Relaxed structures from a DFT study of Cr on Ga's site in GaSb (F-43m)

They can include metastable forms and reference structures, such as a clean host or a free molecule. Learned potentials proposed many of the starting structures, and made any amorphous part.

A periodic cell (CrGa63Sb64, net moment 3 μB), relaxed in r2SCAN+rVV10:
128
Lattice="-12.2093 0 12.2093 0 12.2093 12.2093 -12.2093 12.2093 0" pbc="T T T"
Cr -0.02 0.027 0.019
Ga -6.106 6.109 0.003
Ga -6.101 3.054 3.05
Ga -9.159 6.111 3.05
Ga -12.217 9.161 3.058
Ga -6.101 9.154 3.052
Sb -4.578 4.58 4.579
Sb -7.631 7.634 4.579
Sb -10.68 10.684 4.579
Sb -13.733 13.734 4.575
Ga -6.104 0.006 6.106
Ga -9.158 3.056 6.105
Ga -3.049 3.055 6.104
Ga -12.205 6.109 6.105
Ga -6.104 6.108 6.106
Ga -0.001 6.109 6.108
Ga -15.26 9.161 6.106
Ga -9.159 9.154 6.11
Ga -3.05 9.154 6.103
Ga -12.207 12.212 6.105
Ga -6.106 12.204 6.106
Ga -9.158 15.267 6.11
Sb -7.631 4.581 7.632
Sb -10.682 7.627 7.637
Sb -4.577 7.634 7.633
Sb -13.733 10.685 7.632
Sb -7.631 10.683 7.633
Sb -16.786 13.74 7.632
Sb -10.683 13.738 7.633
Sb -13.734 16.791 7.633
Ga -6.104 3.056 9.16
Ga -15.263 6.107 9.157
Ga -9.164 6.095 9.167
Ga -3.047 6.112 9.162
Ga -18.315 9.161 9.16
Ga -12.21 9.157 9.16
Ga -6.106 9.156 9.161
Ga -15.261 12.212 9.159
Ga -9.157 12.213 9.158
Ga -12.207 15.267 9.16
Ga -6.108 15.266 9.16
Ga -9.16 18.321 9.161
Sb -10.688 4.563 10.691
Sb -13.735 7.629 10.684
Sb -7.634 7.629 10.684
Sb -16.787 10.685 10.686
Sb -10.682 10.684 10.683
Sb -4.575 10.685 10.683
Sb -19.841 13.736 10.685
Sb -13.734 13.739 10.685
Sb -7.632 13.738 10.684
Sb -16.785 16.792 10.685
Sb -10.685 16.794 10.686
Sb -13.733 19.853 10.686
Ga -12.21 6.099 12.211
Ga -6.103 6.109 12.207
Ga -21.373 9.17 12.201
Ga -15.261 9.157 12.21
Ga -9.158 9.157 12.211
Ga -18.315 12.211 12.213
Ga -12.209 12.211 12.211
Ga -6.103 12.212 12.208
Ga -21.356 15.263 12.224
Ga -15.26 15.267 12.212
Ga -9.158 15.267 12.209
Ga -12.209 18.326 12.211
Ga -15.264 21.369 12.22
Sb -13.728 4.561 13.731
Sb -16.783 7.628 13.737
Sb -10.683 7.628 13.735
Sb -19.841 10.682 13.739
Sb -13.736 10.684 13.737
Sb -7.63 10.685 13.733
Sb -22.869 13.736 13.743
Sb -16.786 13.738 13.735
Sb -10.683 13.739 13.735
Sb -4.573 13.734 13.733
Sb -19.83 16.798 13.739
Sb -13.732 16.793 13.734
Sb -7.632 16.791 13.735
Sb -16.79 19.838 13.736
Sb -10.683 19.852 13.737
Sb -13.738 22.886 13.74
Ga -15.253 6.093 15.255
Ga -12.209 9.157 15.262
Ga -6.103 9.16 15.261
Ga -21.352 12.216 15.276
Ga -15.262 12.212 15.262
Ga -9.157 12.211 15.262
Ga -24.399 15.256 15.264
Ga -18.309 15.267 15.26
Ga -12.21 15.266 15.261
Ga -21.364 18.316 15.264
Ga -15.258 18.319 15.259
Ga -15.262 24.407 15.265
Sb -13.735 7.628 16.785
Sb -16.786 10.683 16.788
Sb -10.685 10.685 16.788
Sb -19.83 13.745 16.797
Sb -13.735 13.738 16.786
Sb -7.631 13.74 16.786
Sb -22.89 16.795 16.795
Sb -16.785 16.792 16.786
Sb -10.684 16.791 16.786
Sb -19.838 19.844 16.791
Sb -13.735 19.839 16.792
Sb -16.794 22.893 16.795
Ga -9.158 9.161 18.317
Ga -12.212 12.212 18.316
Ga -15.26 15.267 18.31
Ga -18.313 18.315 18.315
Sb -13.736 10.683 19.843
Sb -16.797 13.744 19.83
Sb -10.683 13.736 19.842
Sb -19.841 16.793 19.844
Sb -13.738 16.797 19.832
Sb -22.894 19.844 19.843
Sb -16.79 19.844 19.84
Sb -19.836 22.895 19.838
Ga -15.274 12.216 21.353
Ga -12.221 15.264 21.357
Ga -24.407 21.379 21.375
Ga -21.365 24.412 21.367
Sb -13.741 13.737 22.869
Sb -16.794 16.796 22.891
Sb -19.841 19.844 22.896
Sb -22.904 22.92 22.906
Ga -15.261 15.256 24.401

A periodic cell (CrGa26Sb27, net moment 3 μB), relaxed in r2SCAN+rVV10:
54
Lattice="9.157 0 -9.157 0 9.157 -9.157 9.157 9.157 0" pbc="T T T"
Ga 12.199 12.188 -18.288
Sb 10.704 10.625 -16.755
Sb 13.728 13.732 -16.79
Sb 16.781 16.804 -16.779
Ga 9.161 6.121 -15.253
Ga 9.183 12.195 -15.267
Ga 12.234 9.175 -15.229
Sb 10.69 7.633 -13.724
Sb 7.632 10.696 -13.724
Sb 13.73 10.702 -13.741
Sb 10.682 13.733 -13.745
Sb 16.788 13.734 -13.732
Sb 13.735 16.787 -13.736
Ga 6.104 6.107 -12.204
Ga 12.21 6.099 -12.194
Ga 9.154 9.155 -12.207
Ga 15.226 9.175 -12.248
Ga 12.203 12.213 -12.208
Ga 18.305 12.195 -12.2
Sb 10.676 4.558 -10.67
Sb 7.628 7.631 -10.681
Sb 13.74 7.633 -10.687
Sb 16.757 10.613 -10.721
Sb 4.58 10.69 -10.683
Sb 10.682 10.68 -10.68
Sb 13.737 13.733 -10.682
Sb 7.635 13.756 -10.674
Sb 10.675 16.798 -10.705
Cr 9.162 0.019 -9.161
Ga 3.046 6.127 -9.162
Ga 9.154 6.1 -9.158
Ga 6.097 9.153 -9.157
Ga 12.216 9.153 -9.158
Ga 9.155 12.211 -9.158
Ga 15.275 12.188 -9.174
Ga 15.263 6.122 -9.141
Sb 7.639 4.555 -7.64
Sb 4.574 7.635 -7.625
Sb 10.681 7.632 -7.637
Sb 7.627 10.682 -7.635
Sb 13.733 10.688 -7.631
Sb 10.675 13.75 -7.64
Ga 6.106 0.028 -6.091
Ga 3.052 3.067 -6.112
Ga 6.111 6.1 -6.117
Ga 12.207 6.105 -6.109
Ga 9.154 9.153 -6.109
Ga 6.105 12.213 -6.11
Sb 4.579 4.582 -4.581
Sb 7.622 7.634 -4.584
Sb 10.679 10.689 -4.591
Ga 3.055 0.026 -3.061
Ga 9.164 6.112 -3.067
Ga 6.109 3.071 -3.041

A periodic cell (CrGa26Sb27, charge +1, net moment 4 μB), relaxed in HSE06:
54
Lattice="9.157 0 -9.157 0 9.157 -9.157 9.157 9.157 0" pbc="T T T"
Sb 10.625 10.655 -16.847
Sb 13.716 13.712 -16.787
Sb 16.711 16.751 -16.702
Ga 12.196 9.189 -15.274
Ga 9.177 6.098 -15.228
Sb 10.683 13.711 -13.754
Sb 10.691 7.65 -13.733
Sb 7.633 10.692 -13.714
Sb 13.734 10.697 -13.737
Sb 16.783 13.715 -13.72
Sb 13.734 16.759 -13.737
Ga 6.117 6.104 -12.195
Ga 9.16 9.157 -12.202
Ga 15.271 9.188 -12.199
Ga 12.202 12.207 -12.204
Sb 10.767 16.75 -10.76
Sb 10.689 4.601 -10.686
Sb 7.635 7.636 -10.678
Sb 13.737 7.649 -10.686
Sb 4.599 10.69 -10.68
Sb 10.681 10.686 -10.679
Sb 7.642 13.746 -10.674
Sb 13.75 13.714 -10.686
Sb 16.828 10.681 -10.641
Ga 9.158 6.11 -9.155
Ga 15.237 6.098 -9.17
Ga 6.112 9.157 -9.153
Ga 12.204 9.156 -9.158
Ga 9.158 12.209 -9.155
Cr 9.141 18.154 -9.172
Ga 6.112 3.057 -9.117
Ga 3.083 6.099 -9.132
Sb 7.628 4.601 -7.622
Sb 10.68 7.636 -7.634
Sb 4.581 7.651 -7.622
Sb 7.635 10.686 -7.632
Sb 13.714 10.689 -7.629
Sb 10.675 13.743 -7.636
Ga 6.069 0.053 -6.063
Ga 9.131 3.046 -6.118
Ga 3.051 3.079 -6.104
Ga 6.098 6.124 -6.091
Ga 12.196 6.1 -6.117
Ga 9.156 9.156 -6.109
Ga 6.11 12.207 -6.111
Sb 4.58 4.589 -4.576
Sb 7.628 7.649 -4.575
Sb 10.683 10.69 -4.598
Ga 3.093 0.052 -3.088
Ga 3.065 6.123 -3.058
Ga 9.148 6.097 -3.08
Ga 0.034 3.057 -3.044
Ga 6.111 3.08 -3.045
Ga 3.038 3.047 -0.029

A periodic cell (CrGa26Sb27, net moment 3 μB), relaxed in HSE06:
54
Lattice="9.157 0 -9.157 0 9.157 -9.157 9.157 9.157 0" pbc="T T T"
Ga 12.202 12.185 -18.283
Sb 13.732 13.736 -16.794
Sb 16.76 16.801 -16.766
Sb 10.725 10.623 -16.74
Ga 9.155 6.128 -15.254
Ga 9.19 12.187 -15.265
Ga 15.265 12.22 -15.265
Ga 12.248 9.161 -15.222
Sb 10.694 7.632 -13.723
Sb 7.642 10.696 -13.72
Sb 13.732 10.708 -13.737
Sb 10.679 13.737 -13.738
Sb 16.794 13.734 -13.732
Sb 13.736 16.785 -13.735
Ga 6.109 6.103 -12.202
Ga 12.197 6.085 -12.196
Ga 9.161 9.153 -12.202
Ga 12.205 12.22 -12.204
Ga 18.294 12.186 -12.2
Sb 10.677 4.545 -10.673
Sb 7.638 7.626 -10.676
Sb 13.723 7.63 -10.694
Sb 16.741 10.611 -10.733
Sb 4.592 10.695 -10.671
Sb 10.681 10.692 -10.68
Sb 13.74 13.733 -10.674
Sb 7.635 13.761 -10.679
Sb 10.703 16.799 -10.713
Cr 9.157 0.021 -9.159
Ga 3.055 6.128 -9.154
Ga 9.159 6.084 -9.155
Ga 15.255 6.125 -9.152
Ga 6.111 9.152 -9.152
Ga 12.205 9.152 -9.161
Ga 9.156 12.222 -9.158
Ga 15.274 12.183 -9.172
Sb 7.642 4.545 -7.635
Sb 4.591 7.631 -7.619
Sb 10.677 7.628 -7.636
Sb 7.632 10.692 -7.633
Sb 13.719 10.693 -7.637
Sb 10.677 13.756 -7.634
Ga 6.093 0.046 -6.087
Ga 3.046 3.074 -6.108
Ga 6.118 6.086 -6.115
Ga 12.207 6.104 -6.109
Ga 9.152 9.152 -6.109
Sb 4.58 4.583 -4.576
Sb 7.62 7.631 -4.588
Sb 10.675 10.692 -4.593
Ga 3.068 0.045 -3.065
Ga 9.165 6.122 -3.063
Ga 6.058 9.157 -3.098
Ga 6.114 3.072 -3.042

A periodic cell (CrGa26Sb27, charge -2, net moment 5 μB), relaxed in HSE06:
54
Lattice="9.157 0 -9.157 0 9.157 -9.157 9.157 9.157 0" pbc="T T T"
Ga 12.178 12.181 -18.268
Ga 15.268 15.272 -18.249
Sb 10.629 10.652 -16.843
Sb 13.719 13.717 -16.805
Sb 16.762 16.794 -16.756
Ga 12.171 9.224 -15.299
Ga 9.202 12.18 -15.293
Ga 12.209 15.233 -15.26
Ga 18.257 15.272 -15.266
Ga 15.254 18.275 -15.252
Ga 15.243 12.212 -15.244
Sb 10.678 7.641 -13.763
Sb 7.623 10.697 -13.751
Sb 10.663 13.717 -13.751
Sb 13.731 10.655 -13.739
Sb 16.802 13.721 -13.725
Sb 13.736 16.773 -13.737
Ga 12.207 6.14 -12.2
Ga 9.155 9.161 -12.224
Ga 15.294 9.227 -12.175
Ga 6.12 12.225 -12.193
Ga 12.224 12.212 -12.229
Ga 18.273 12.191 -12.183
Ga 15.263 15.237 -12.209
Ga 9.221 15.273 -12.199
Ga 12.222 18.274 -12.216
Sb 10.694 4.571 -10.691
Sb 7.63 7.63 -10.684
Sb 13.768 7.643 -10.674
Sb 4.563 10.697 -10.689
Sb 10.687 10.692 -10.686
Sb 13.747 13.719 -10.67
Sb 7.637 13.778 -10.675
Sb 10.719 16.792 -10.707
Sb 16.827 10.676 -10.641
Ga 9.158 6.085 -9.155
Ga 6.09 9.161 -9.157
Ga 12.226 9.162 -9.152
Ga 9.158 12.228 -9.155
Ga 15.286 12.191 -9.196
Ga 12.208 15.27 -9.212
Cr 9.143 18.211 -9.174
Sb 7.622 4.572 -7.618
Sb 4.551 7.641 -7.634
Sb 10.685 7.631 -7.627
Sb 7.628 10.692 -7.625
Sb 13.751 10.698 -7.62
Sb 10.681 13.774 -7.633
Ga 3.044 3.07 -6.11
Ga 6.114 6.14 -6.104
Ga 9.162 9.162 -6.085
Sb 4.582 4.602 -4.573
Sb 10.693 10.697 -4.559
Sb 7.64 7.643 -4.543

A periodic cell (CrGa26Sb27, charge -3), relaxed in HSE06:
54
Lattice="9.157 0 -9.157 0 9.157 -9.157 9.157 9.157 0" pbc="T T T"
Ga 12.221 12.192 -18.258
Ga 15.348 15.328 -18.237
Sb 16.983 16.975 -17.001
Sb 13.75 13.771 -16.807
Sb 10.733 10.633 -16.746
Ga 18.225 15.325 -15.362
Ga 15.346 18.236 -15.352
Ga 9.225 12.193 -15.259
Ga 15.257 12.241 -15.255
Ga 12.248 15.268 -15.241
Sb 10.675 7.6 -13.766
Sb 7.624 10.687 -13.767
Sb 13.74 10.692 -13.744
Sb 10.687 13.769 -13.735
Sb 16.814 13.765 -13.744
Sb 13.747 16.864 -13.74
Ga 9.167 9.159 -12.24
Ga 6.125 12.201 -12.2
Ga 12.232 12.239 -12.224
Ga 18.246 12.163 -12.207
Ga 15.242 15.261 -12.244
Ga 9.25 15.324 -12.143
Ga 12.135 18.239 -12.146
Sb 10.682 4.534 -10.693
Sb 7.636 7.625 -10.697
Sb 13.758 7.607 -10.687
Sb 16.809 10.553 -10.69
Sb 4.561 10.684 -10.699
Sb 10.693 10.694 -10.697
Sb 7.63 13.779 -10.7
Sb 13.746 13.763 -10.669
Sb 10.488 16.974 -10.512
Ga 12.124 15.325 -9.263
Ga 9.161 6.074 -9.162
Ga 6.093 9.156 -9.162
Ga 12.236 9.159 -9.166
Ga 9.162 12.245 -9.167
Ga 15.287 12.155 -9.247
Cr 9.203 0.236 -9.133
Sb 4.56 7.602 -7.656
Sb 7.632 4.527 -7.644
Sb 10.693 7.623 -7.637
Sb 7.63 10.697 -7.636
Sb 13.768 10.689 -7.631
Sb 10.694 13.778 -7.636
Ga 6.125 6.095 -6.134
Ga 3.088 9.143 -6.082
Ga 9.159 9.157 -6.094
Ga 12.198 12.202 -6.136
Sb 4.585 4.567 -4.593
Sb 7.64 7.607 -4.569
Sb 10.698 10.69 -4.569
Ga 6.089 9.164 -3.082
Ga 3.042 6.091 -3.049

A periodic cell (CrGa26Sb27, charge -3, net moment 4 μB), relaxed in HSE06 with forces of up to 0.14 eV/Å left:
54
Lattice="9.157 0 -9.157 0 9.157 -9.157 9.157 9.157 0" pbc="T T T"
Ga 12.219 12.215 -18.268
Ga 15.294 15.293 -18.267
Sb 10.707 10.714 -16.781
Sb 13.747 13.759 -16.801
Sb 16.804 16.827 -16.8
Ga 12.205 9.211 -15.281
Ga 9.218 12.211 -15.268
Ga 15.253 12.217 -15.265
Ga 18.264 15.285 -15.299
Ga 15.283 18.281 -15.282
Sb 10.698 7.633 -13.771
Sb 7.642 10.696 -13.754
Sb 13.743 10.684 -13.742
Sb 10.682 13.757 -13.74
Sb 16.809 13.752 -13.748
Sb 13.744 16.824 -13.742
Ga 9.167 9.149 -12.237
Ga 15.279 9.21 -12.206
Ga 6.127 12.213 -12.203
Ga 12.22 12.216 -12.233
Ga 18.265 12.202 -12.218
Ga 9.218 15.293 -12.191
Ga 15.26 15.262 -12.228
Ga 12.206 18.283 -12.204
Sb 10.701 4.562 -10.698
Sb 7.643 7.641 -10.686
Sb 13.775 7.631 -10.694
Sb 4.576 10.698 -10.687
Sb 10.698 10.69 -10.694
Sb 16.785 10.704 -10.701
Sb 7.648 13.778 -10.681
Sb 13.739 13.752 -10.68
Sb 10.687 16.825 -10.685
Cr 9.174 0.058 -9.158
Ga 9.161 6.079 -9.169
Ga 12.229 9.147 -9.177
Ga 6.093 9.151 -9.162
Ga 9.16 12.215 -9.171
Ga 15.268 12.204 -9.221
Ga 12.19 15.285 -9.224
Sb 7.632 4.562 -7.63
Sb 4.559 7.633 -7.632
Sb 10.691 7.637 -7.639
Sb 7.636 10.693 -7.631
Sb 13.761 10.686 -7.64
Sb 10.687 13.772 -7.645
Ga 6.116 6.11 -6.117
Ga 12.22 6.113 -6.107
Ga 9.153 9.149 -6.102
Ga 12.199 12.199 -6.132
Sb 4.588 4.574 -4.586
Sb 7.636 7.633 -4.554
Sb 10.691 10.687 -4.57
Ga 3.055 6.109 -3.059

A periodic cell (CrGa26Sb27, charge +1, net moment 4 μB), relaxed in HSE06:
54
Lattice="9.157 0 -9.157 0 9.157 -9.157 9.157 9.157 0" pbc="T T T"
Ga 12.197 12.19 -18.286
Sb 13.728 13.72 -16.789
Sb 10.72 10.61 -16.745
Sb 16.736 16.787 -16.747
Ga 9.186 12.191 -15.27
Ga 15.268 12.227 -15.266
Ga 9.149 6.131 -15.245
Ga 12.25 9.174 -15.22
Sb 10.69 7.63 -13.723
Sb 7.633 10.694 -13.721
Sb 13.734 10.706 -13.736
Sb 10.684 13.72 -13.744
Sb 16.79 13.72 -13.725
Sb 13.737 16.76 -13.734
Ga 15.215 9.166 -12.257
Ga 6.115 6.106 -12.197
Ga 12.198 6.103 -12.197
Ga 9.157 9.168 -12.205
Ga 12.205 12.227 -12.202
Ga 18.298 12.189 -12.194
Sb 10.679 4.545 -10.674
Sb 7.638 7.624 -10.675
Sb 13.722 7.627 -10.689
Sb 16.745 10.598 -10.727
Sb 4.591 10.692 -10.679
Sb 10.679 10.685 -10.678
Sb 13.745 13.72 -10.678
Sb 7.637 13.758 -10.679
Sb 10.722 16.784 -10.736
Ga 3.064 6.131 -9.159
Ga 9.158 6.095 -9.155
Ga 6.109 9.168 -9.155
Ga 12.206 9.167 -9.156
Ga 9.157 12.234 -9.156
Ga 15.277 12.188 -9.168
Cr 9.156 18.293 -9.16
Ga 15.246 6.124 -9.15
Sb 7.64 4.545 -7.632
Sb 4.591 7.63 -7.623
Sb 10.677 7.622 -7.636
Sb 7.636 10.684 -7.634
Sb 13.72 10.691 -7.629
Sb 10.676 13.759 -7.634
Ga 6.078 0.048 -6.074
Ga 3.046 3.091 -6.108
Ga 6.116 6.103 -6.114
Ga 12.203 6.106 -6.113
Ga 9.158 9.167 -6.107
Sb 4.579 4.585 -4.577
Sb 7.626 7.627 -4.591
Sb 10.684 10.691 -4.592
Ga 3.082 0.047 -3.079
Ga 9.168 6.122 -3.073
Ga 6.112 3.088 -3.043

A periodic cell (CrGa26Sb27, charge -3, net moment 4 μB), relaxed in HSE06:
54
Lattice="9.157 0 -9.157 0 9.157 -9.157 9.157 9.157 0" pbc="T T T"
Ga 12.189 12.195 -18.274
Ga 15.267 15.269 -18.259
Sb 10.65 10.676 -16.82
Sb 13.723 13.728 -16.793
Sb 16.765 16.792 -16.761
Ga 12.18 9.216 -15.288
Ga 9.195 12.193 -15.28
Ga 15.242 12.207 -15.254
Ga 18.259 15.262 -15.272
Ga 15.257 18.277 -15.254
Sb 10.686 7.636 -13.761
Sb 7.628 10.696 -13.742
Sb 13.732 10.671 -13.736
Sb 10.672 13.728 -13.746
Sb 16.796 13.727 -13.728
Sb 13.737 16.779 -13.737
Ga 12.209 6.125 -12.206
Ga 9.157 9.15 -12.227
Ga 15.285 9.222 -12.183
Ga 6.118 12.224 -12.193
Ga 12.213 12.206 -12.229
Ga 18.27 12.191 -12.194
Ga 15.262 15.243 -12.211
Ga 9.21 15.272 -12.2
Ga 12.219 18.276 -12.217
Sb 10.694 4.574 -10.691
Sb 7.635 7.638 -10.678
Sb 13.77 7.638 -10.679
Sb 4.569 10.696 -10.685
Sb 10.691 10.685 -10.684
Sb 13.743 13.725 -10.678
Sb 7.643 13.772 -10.67
Sb 10.715 16.791 -10.706
Sb 16.815 10.685 -10.649
Ga 9.156 6.084 -9.158
Ga 6.087 9.153 -9.156
Ga 12.227 9.151 -9.16
Ga 9.156 12.21 -9.16
Ga 15.274 12.195 -9.195
Ga 12.204 15.261 -9.211
Cr 9.154 18.244 -9.164
Sb 7.623 4.576 -7.616
Sb 4.553 7.638 -7.627
Sb 10.684 7.64 -7.629
Sb 7.631 10.689 -7.623
Sb 13.752 10.692 -7.62
Sb 10.682 13.766 -7.634
Ga 6.109 6.129 -6.101
Ga 12.201 6.091 -6.11
Ga 9.153 9.155 -6.088
Ga 12.199 12.215 -6.114
Sb 4.585 4.591 -4.572
Sb 10.694 10.694 -4.561
Sb 7.635 7.642 -4.542

A periodic cell (CrGa26Sb27, charge +1, net moment 2 μB), relaxed in DD-RSH-CAM:
54
Lattice="9.157 0 -9.157 0 9.157 -9.157 9.157 9.157 0" pbc="T T T"
Sb 10.619 10.653 -16.854
Sb 13.718 13.712 -16.788
Sb 16.685 16.731 -16.674
Ga 12.186 9.209 -15.284
Ga 9.179 6.101 -15.223
Sb 10.681 13.712 -13.752
Sb 10.698 7.654 -13.736
Sb 7.636 10.696 -13.717
Sb 13.734 10.692 -13.736
Sb 16.781 13.714 -13.722
Sb 13.733 16.753 -13.737
Ga 6.119 6.106 -12.194
Ga 12.221 6.126 -12.215
Ga 9.16 9.158 -12.206
Ga 15.276 9.202 -12.193
Ga 12.2 12.207 -12.205
Sb 10.796 16.731 -10.786
Sb 10.694 4.597 -10.685
Sb 7.638 7.636 -10.676
Sb 13.741 7.649 -10.691
Sb 4.596 10.695 -10.676
Sb 10.68 10.683 -10.679
Sb 7.64 13.749 -10.674
Sb 13.748 13.713 -10.689
Sb 16.821 10.696 -10.647
Ga 9.158 6.106 -9.155
Ga 15.235 6.101 -9.167
Ga 6.108 9.157 -9.153
Ga 12.207 9.155 -9.159
Ga 9.157 12.211 -9.156
Cr 9.135 18.131 -9.177
Ga 6.113 3.061 -9.12
Ga 3.088 6.101 -9.129
Sb 7.63 4.597 -7.617
Sb 10.679 7.635 -7.635
Sb 4.578 7.654 -7.614
Sb 7.635 10.682 -7.633
Sb 13.715 10.689 -7.63
Sb 10.675 13.744 -7.636
Ga 6.062 0.053 -6.054
Ga 9.147 3.042 -6.124
Ga 3.051 3.08 -6.104
Ga 6.099 6.126 -6.092
Ga 12.196 6.099 -6.118
Ga 9.155 9.155 -6.106
Ga 6.109 12.207 -6.112
Sb 4.581 4.589 -4.575
Sb 7.623 7.649 -4.571
Sb 10.682 10.691 -4.597
Ga 3.102 0.053 -3.095
Ga 9.15 6.1 -3.08
Ga 0.03 3.061 -3.043
Ga 6.111 3.08 -3.045
Ga 3.034 3.044 -0.014

A periodic cell (CrGa26Sb27, charge +1, net moment 4 μB), relaxed in DD-RSH-CAM:
54
Lattice="9.157 0 -9.157 0 9.157 -9.157 9.157 9.157 0" pbc="T T T"
Ga 12.174 12.185 -18.283
Sb 10.676 10.6 -16.793
Sb 13.71 13.705 -16.798
Sb 16.671 16.755 -16.687
Ga 9.19 12.184 -15.295
Ga 15.262 12.232 -15.261
Ga 9.135 6.13 -15.235
Ga 12.222 9.208 -15.248
Sb 10.675 13.705 -13.761
Sb 10.69 7.637 -13.734
Sb 7.638 10.701 -13.717
Sb 13.734 10.694 -13.736
Sb 16.796 13.705 -13.709
Sb 13.735 16.762 -13.736
Ga 6.114 6.11 -12.197
Ga 12.202 6.118 -12.201
Ga 9.159 9.168 -12.208
Ga 15.243 9.204 -12.226
Ga 12.21 12.232 -12.208
Ga 18.289 12.183 -12.171
Sb 10.784 16.754 -10.8
Sb 10.678 4.555 -10.677
Sb 7.636 7.629 -10.678
Sb 13.734 7.635 -10.689
Sb 16.793 10.586 -10.676
Sb 4.596 10.701 -10.674
Sb 10.682 10.685 -10.68
Sb 13.761 13.705 -10.671
Sb 7.646 13.769 -10.669
Ga 3.075 6.13 -9.174
Ga 9.158 6.106 -9.155
Ga 6.106 9.168 -9.154
Ga 12.211 9.169 -9.157
Ga 9.159 12.232 -9.154
Ga 15.299 12.183 -9.177
Cr 9.156 18.143 -9.16
Ga 15.233 6.119 -9.138
Sb 7.638 4.555 -7.632
Sb 4.58 7.637 -7.622
Sb 10.679 7.63 -7.634
Sb 7.634 10.685 -7.63
Sb 13.716 10.702 -7.63
Sb 10.669 13.772 -7.641
Ga 6.063 0.074 -6.059
Ga 3.04 3.105 -6.114
Ga 6.114 6.119 -6.11
Ga 12.2 6.108 -6.116
Ga 9.157 9.168 -6.102
Sb 4.582 4.588 -4.575
Sb 7.625 7.635 -4.578
Sb 10.682 10.701 -4.595
Ga 3.098 0.074 -3.093
Ga 9.179 6.118 -3.083
Ga 6.121 3.1 -3.036

A periodic cell (CrGa26Sb27, net moment 3 μB), relaxed in DD-RSH-CAM:
54
Lattice="9.157 0 -9.157 0 9.157 -9.157 9.157 9.157 0" pbc="T T T"
Ga 12.2 12.187 -18.276
Sb 13.731 13.735 -16.795
Sb 10.731 10.626 -16.736
Sb 16.731 16.797 -16.738
Ga 9.145 6.131 -15.255
Ga 9.197 12.189 -15.267
Ga 15.266 12.224 -15.265
Ga 12.251 9.162 -15.22
Sb 10.694 7.628 -13.726
Sb 7.644 10.698 -13.721
Sb 13.732 10.711 -13.738
Sb 10.678 13.736 -13.739
Sb 16.797 13.734 -13.731
Sb 13.737 16.776 -13.734
Ga 15.214 9.162 -12.255
Ga 6.111 6.102 -12.2
Ga 12.195 6.086 -12.195
Ga 9.163 9.153 -12.204
Ga 12.205 12.224 -12.203
Ga 18.281 12.186 -12.197
Sb 10.676 4.538 -10.675
Sb 7.639 7.625 -10.674
Sb 13.726 7.627 -10.695
Sb 16.739 10.612 -10.733
Sb 4.591 10.697 -10.669
Sb 10.681 10.691 -10.679
Sb 13.741 13.733 -10.671
Sb 7.635 13.763 -10.679
Sb 10.733 16.794 -10.74
Ga 3.055 6.129 -9.163
Ga 9.159 6.081 -9.155
Ga 6.109 9.152 -9.151
Ga 12.208 9.153 -9.161
Ga 9.156 12.225 -9.157
Ga 15.276 12.184 -9.184
Ga 15.255 6.127 -9.145
Sb 7.641 4.539 -7.636
Sb 4.588 7.627 -7.619
Sb 10.675 7.628 -7.638
Sb 7.633 10.691 -7.633
Sb 13.722 10.696 -7.639
Sb 10.678 13.759 -7.632
Ga 6.081 0.051 -6.076
Ga 3.045 3.074 -6.109
Ga 6.12 6.086 -6.117
Ga 12.205 6.104 -6.111
Ga 9.152 9.153 -6.106
Sb 4.58 4.582 -4.577
Sb 7.618 7.628 -4.586
Sb 10.672 10.696 -4.59
Ga 3.08 0.05 -3.077
Ga 9.171 6.125 -3.062
Ga 6.114 3.073 -3.041
Cr 0.001 0.003 -0.002

A periodic cell (CrGa26Sb27, charge -2, net moment 5 μB), relaxed in DD-RSH-CAM:
54
Lattice="9.157 0 -9.157 0 9.157 -9.157 9.157 9.157 0" pbc="T T T"
Ga 12.177 12.18 -18.268
Ga 15.267 15.272 -18.248
Sb 10.627 10.654 -16.844
Sb 13.719 13.715 -16.806
Sb 16.754 16.79 -16.748
Ga 12.169 9.226 -15.301
Ga 9.202 12.179 -15.294
Ga 12.207 15.232 -15.261
Ga 18.256 15.272 -15.264
Ga 15.243 12.211 -15.245
Ga 15.251 18.277 -15.248
Sb 10.679 7.641 -13.765
Sb 7.622 10.699 -13.751
Sb 10.662 13.715 -13.751
Sb 13.73 10.652 -13.74
Sb 16.802 13.719 -13.725
Sb 13.735 16.77 -13.737
Ga 12.208 6.141 -12.2
Ga 9.155 9.161 -12.226
Ga 15.295 9.23 -12.173
Ga 6.121 12.228 -12.192
Ga 12.224 12.211 -12.229
Ga 18.274 12.191 -12.183
Ga 15.264 15.237 -12.208
Ga 9.222 15.273 -12.2
Ga 12.225 18.276 -12.219
Sb 10.695 4.572 -10.692
Sb 7.631 7.631 -10.683
Sb 13.77 7.643 -10.675
Sb 4.564 10.699 -10.689
Sb 10.686 10.691 -10.686
Sb 13.747 13.717 -10.67
Sb 7.637 13.781 -10.675
Sb 10.728 16.787 -10.715
Sb 16.826 10.68 -10.642
Ga 9.158 6.083 -9.155
Ga 6.089 9.161 -9.157
Ga 12.227 9.162 -9.152
Ga 9.159 12.228 -9.155
Ga 15.286 12.191 -9.195
Ga 12.21 15.269 -9.213
Cr 9.142 18.204 -9.176
Sb 7.621 4.572 -7.616
Sb 4.55 7.641 -7.632
Sb 10.684 7.631 -7.628
Sb 7.628 10.691 -7.626
Sb 13.75 10.7 -7.619
Sb 10.681 13.777 -7.633
Ga 3.044 3.072 -6.111
Ga 6.114 6.141 -6.103
Ga 9.161 9.162 -6.084
Sb 4.582 4.602 -4.573
Sb 10.694 10.699 -4.559
Sb 7.639 7.644 -4.54
